Computed values

| compound | symmetry | case | method | remark | calculated E_gap [eV] | experiment |
|---|---|---|---|---|---|---|
| CuITe₂ | P1, no. 1 | - | HSE06+D3 | - | 1.4 | CuITe2 (P21/c): optical gap 1.2 eV (single crystal, 298 K, spectral reflectance) |
| Cl₄Cu₃ | I4̄2m, no. 121 | - | HSE06 | - | 0.0 | - |
| Nd2UO6 | P-3m1 | - | HSE06 | 4f levels left out | 3.2 | - |
| CaHfO₃ (calcium hafnium oxide) | R3c, no. 161 | - | evGW0 | - | 7.4 | - |
| Sb₂Sn₃Te₃ | P4/mmm, no. 123 | - | r²SCAN | - | 0.0 | - |
| AgHPdPt | P3m1, no. 156 | - | r²SCAN+rVV10 | - | 0.0 | - |
| La₂Sb₃Yb₂ | I4̄, no. 82 | - | r²SCAN | - | 0.0 | - |
| Cr₃Rb₂Se₄ | Cm, no. 8 | - | r²SCAN | - | 0.8 | - |
| zinc metagermanate ilmenite | - | - | DD-r²SCANH with spin-orbit coupling | - | 5.6 | - |
| Si2N2ICl | P21 | - | HSE06 | - | 5.0 | - |
| Zn5Se4I2 | P-4m2 | - | HSE06 with spin-orbit coupling | - | 2.4 | - |
| NbSe₄ | C2/c, no. 15 | - | r²SCAN | - | 0.0 | - |
| Ga₃P₂Sb | Cc, no. 9 | - | HSE06 | - | 1.7 | Ga3P2Sb (alloy, F-43m): band gap 1.7 eV (film, spectroscopic ellipsometry) |
| zircon thorium orthogermanate | - | - | HSE06 | - | 5.8 | - |
| cubic perovskite rubidium germanium tribromide | - | - | r²SCAN | - | 0.6 | RbGeBr3 (perovskite): band gap 2.74 eV |
| C₄N₄PbPt | P2/c, no. 13 | - | HSE06 | - | 2.4 | - |
| F₆NRb | R3̄, no. 148 | - | HSE06 | - | 4.6 | - |
| KSScSe | R3̄m, no. 166 | - | r²SCAN+rVV10 | - | 1.5 | - |
| ZrOS (zirconium oxide sulfide) | P2₁3, no. 198 | - | HSE06 | - | 3.5 | - |
| CaPbS2 | P4/mmm | - | HSE06 | - | 1.0 | - |
| Cl₁₅K₆Rb₄Tl₅ | Immm, no. 71 | - | r²SCAN+rVV10 | - | 4.3 | - |
| Ni₆SnTe₂ | I4mm, no. 107 | - | r²SCAN | - | 0.0 | - |
| Pb2ZnTeO6 | R3 | - | HSE06 | - | 2.8 | - |
| Ga₂Mg₂SSe₄ | P3̄m1, no. 164 | - | HSE06 | - | 1.5 | - |
| RbGeI₃ (rubidium germanium triiodide) | Pm3̄m, no. 221 | - | HSE06 | - | 0.6 | - |
| Fe₈MgZr₃ | P4̄m2, no. 115 | - | r²SCAN | - | 0.0 | - |
| Tl₃BO₃ (thallium(I) orthoborate) | P6₃/m, no. 176 | - | r²SCAN | - | 1.6 | - |
| Bi₂S₃ (bismuth sulphide) | P6₃mc, no. 186 | - | HSE06 | - | 1.4 | Bi2S3 (Pnma): band gap 1.29 eV (powder, diffuse reflectance) |
| As₂CdSr₂ | Pmmn, no. 59 | - | HSE06 | - | 1.1 | - |
| B₂N₂ThY | C2/m, no. 12 | - | r²SCAN | - | 0.0 | - |
| AgCuLu₂Se₄ | Pmn2₁, no. 31 | treated as non-magnetic | r²SCAN+D4 | - | 1.9 | - |
| IBrCl | C2/m | - | r²SCAN+rVV10 | - | 1.6 | - |